Simulation summary

EuHO in P4/nmm by DFT (PBEsol) -> energy to promote an f electron to empty band states (Hubbard-I limit) 7.8 eV
tetragonal TaVOs4Ga2 in P4/mmm by DFT (PBE) -> net spin moment 0.00 Bohr magnetons per atom
RbKS in Pnma by r2SCAN+rVV10 -> net spin moment 0.00 Bohr magnetons per atom
monoclinic Ni9O10 in P2/m by r2SCAN+U -> volumetric mass density 6.35 g/cc
cubic CsLi3TiS4 in P-43m by r2SCANh -> calculated Eg (direct) 4.14 eV, volumetric mass density 2.16 g/cc, energy above the convex hull of competing phases 53 meV/atom
hexagonal ThFe2Co3 in P6/mmm by r2SCAN meta-GGA -> formation energy from the elements -0.10 eV per atom
tetragonal Sr2NiMoO6 in I4/m by r2SCAN+U -> formation energy from the elements -2.50 eV per atom [measured: formation enthalpy -2418 kJ/mol (powder, 298.15 K, drop solution calorimetry)]
triclinic PmMg14SnBi9 in P-1 by r2SCAN meta-GGA -> volumetric mass density 5.34 g/cc, energy above the convex hull of competing phases 46 meV/atom
tetragonal SrCrO2 in P4/mmm by r2SCAN meta-GGA -> cell volume per atom 13.5 Å^3/atom
triclinic FeThBr6 in P1 by r2SCAN+U+rVV10 (remark: the magnetic order is undecided) -> highest magnetic moment on any atom 3.64 Bohr magnetons, magnetisation μ0M 0.00 T, lowest energy among non-FM spin configurations, referenced to FM 0.0 meV per magnetic atom
Y2AlGe2 in Immm by DFT-LDA -> net spin moment 0.00 Bohr magnetons per atom
cubic KU2O6 in Fm-3m by r2SCAN+U -> formation energy from the elements -3.16 eV per atom
trigonal BaCuAuH in P3m1 by r2SCAN meta-GGA -> formation energy from the elements -0.40 eV per atom
SrNi3O6 in Cmcm by r2SCAN meta-GGA -> net spin moment 0.00 Bohr magnetons per atom
tetragonal CsPb2Br5 by DFT (PBE) -> volumetric mass density 5.28 g/cc, energy above the convex hull of competing phases 6 meV/atom, E_coh 2.86 eV per atom
tetragonal Fe2Be in I4/mcm by r2SCAN meta-GGA -> cell volume per atom 10.2 Å^3/atom
orthorhombic LaNb2VO6 in Amm2 by G₀W₀@r2SCAN, before the exciton -> one-shot GW bandgap before subtracting the exciton binding energy 1.59 eV
tetragonal Ba4Fe2S4I5 in I4/m by DFT (PBE) -> cell volume per atom 33.1 Å^3/atom [measured: volume 32.34 Å³/atom (153 K, diffraction)]
C15 HoPt2 by DFT (PBE) (remark: 4f moments left out) -> net spin moment 0.00 Bohr magnetons per atom [measured: saturation moment per atom 2.96 μB]
monoclinic Ag2S in C2/c by r2SCAN+D4 -> volumetric mass density 7.22 g/cc, total density of states (TDOS) at EF 0.024 per eV per atom [measured: Ag2S (phase not stated): density 7 g/cm³ (acanthite or argentite, not distinguished)]
Cs2AgInBr6 in P4/mmm by HSEsol -> calculated Eg (direct) 1.58 eV, volumetric mass density 4.87 g/cc, energy above the convex hull of competing phases 20 meV/atom [measured: Cs2AgInBr6 (Fm-3m): optical gap 2.36 eV (powder, diffuse reflectance)]
trigonal ordered Hg0.2Cd0.8Se in P3m1 by r2SCAN+rVV10 -> net spin moment 0.00 Bohr magnetons per atom
orthorhombic V4O9(OH) in Aem2 by r2SCAN+U -> calculated bandgap energy 0.75 eV
Ra2SbSe in C2/m by r2SCAN meta-GGA -> formation energy from the elements -1.61 eV per atom